Crystal, Space group, Case, Theory, Remark, Result, experimental value
tetragonal ZrO₂, -, -, PET-OMat-S (machine-learned potential), -, volume 11.6 Å³ per atom, volume = 11.13 Å³/atom (diffraction)
SnSi₃O₈, P2/m, -, RPBE, doubtful: it includes the strain energy of another functional's geometry, ΔE_f -1.96 eV per atom, -
cubic SrVO₃, Pm3̄m, at 12 GPa, SevenNet-l3i5 (machine-learned potential), -, bulk modulus B_0 259 GPa, -
CdZnSSe, Pmm2, -, r2SCANh, -, calculated smallest valence-to-conduction band gap at the same k-point 1.957 eV, "Cd0.5Zn0.5S0.5Se0.5 (wurtzite, P63mc): band gap = 2.43 eV (film, 300 K, optical transmission)"